First-principles data

At the r²SCAN+rVV10 level, cotunnite-type strontium dihydride shows a bulk modulus B of 41 GPa. As measured, SrH2 (P63/mmc) has a bulk modulus of 42.4 GPa (extrapolated to zero pressure from above about 7 GPa, at room temperature, by x-ray diffraction under compression, on a powder).
According to r²SCAN+U, Mg₄FeO₅ in C2/m has a bulk modulus B of 159 GPa. As measured, Mg0.8Fe0.2O (alloy, cubic B1 (rocksalt), high-spin, Fm-3m) has a bulk modulus of 158 GPa (300 K, synchrotron powder XRD in diamond-anvil cell).
At the DFT (r2SCAN) level, Cd₂ZnO₃ in Imm2 shows a bulk modulus B of 119 GPa.
At the r²SCAN+rVV10 level, Cs₂Ba₂O₃ in R3̄m shows a bulk modulus B of 29 GPa.
At the DFT (r2SCAN) level, Ni2CrS4 in Imma shows a bulk modulus B of 86 GPa.
According to r²SCAN+rVV10, antiperovskite Ba3SnO in Pm-3m has a bulk modulus B of 43 GPa.
At the DFT (r2SCAN) level, Ti₂MoAl in P4/mmm shows a bulk modulus B of 145 GPa.
According to DFT (r2SCAN), Ca₂Mg₅Si₈O₂₂F₂ in C2/m has a bulk modulus B of 88 GPa.
At the r²SCAN+U level, ScVO₃ in R3̄ shows a bulk modulus B of 203 GPa.
According to r²SCAN+rVV10, Sr₅Bi₂O₂ in P4/mmm has a bulk modulus B of 48 GPa.
At the DFT (r2SCAN) level, EuMo2Ge2N in P4/mmm shows a bulk modulus B of 155 GPa.
According to DFT (r2SCAN), SrRhCd in Pnma has a bulk modulus B of 62 GPa.
According to r²SCAN+U, GdBi₃Fe₄O₁₂ in Pm has a bulk modulus B of 182 GPa.
At the r²SCAN+rVV10 level, In4Bi3P in P-43m shows a bulk modulus B of 43 GPa.
According to DFT (PBEsol), Tc₃Co in P6₃/mmc has a bulk modulus B of 322 GPa.
At the DFT (r2SCAN) level, Hf₆Co₈Be₁₅ in Fm3̄m shows a bulk modulus B of 133 GPa.